Calculated properties

According to DFT (PBEsol), TiCoSi (Pnma) has a density of states within about 0.4 eV of the Fermi energy of 0.766 states/eV per atom.

According to PBE+rVV10L, BeAlCo2 (Fm-3m) (remark: doubtful) has a density of states within about 0.4 eV of the Fermi energy of 0.545 states/eV per atom.

According to DFT (PBEsol), neutral antisite antimony on the arsenic sublattice in tetragonal Na₂Zn₂AsSb (P4mm, #99) (supercell size: 24 atoms) has a density of states within about 0.4 eV of the Fermi energy of 0.079 states/eV per atom.

As measured, MnTe2 (Pa-3) has an ordered moment of 4.28 μB (for Mn, at 4 K). According to DFT (PBE), MnTe2 (Pa-3) (remark: not the ground state) has a density of states within about 0.4 eV of the Fermi energy of 0.780 states/eV per atom, a spin polarization P close to the Fermi level of -71.00 % and a largest on-site spin moment of 1.217 μ_B.